{"formula": "TaHf5C4Si2", "sg": "P-3m1, trigonal", "xc": "DFT (LDA)", "V/N [Å3/atom]": 13.7}
{"formula": "famatinite Cu3SbS4", "sg": "I-42m", "case": "-3% biaxial strain in the (100) plane", "xc": "DFT-r2SCAN", "V/N [Å3/atom]": 18.9, "measured": "unstrained Cu3SbS4 (I-42m): volume = 19.49 Å³/atom (diffraction)"}
{"formula": "In2GaN2Sb", "sg": "P3m1, trigonal", "xc": "PET-MAD-S 1.6 (machine-learned potential)", "minimum optical phonon frequency ω_min at the Γ point (imaginary modes negative) [1/cm]": 30.61}
{"formula": "IrCu3", "sg": "Cmmm, orthorhombic", "xc": "DFT-PBEsol", "D_calc [g cm⁻³]": 12.73, "average nearest-neighbour interatomic distance [angstrom]": 2.475, "a [angstrom]": 2.662, "length of lattice vector b [angstrom]": 4.393, "lattice parameter c [angstrom]": 8.541, "mean distance d_avg of the 14 nearest atoms from the Ir site [angstrom]": 2.746}